How well do first-principles methods describe RbOsF6 (R-3)?

Lattice constant a: calculated: HSE 7.837 Å | experiment: 7.64 Å (powder X-ray diffraction)
Lattice constant c: calculated: HSE 7.893 Å | experiment: 7.75 Å (powder X-ray diffraction)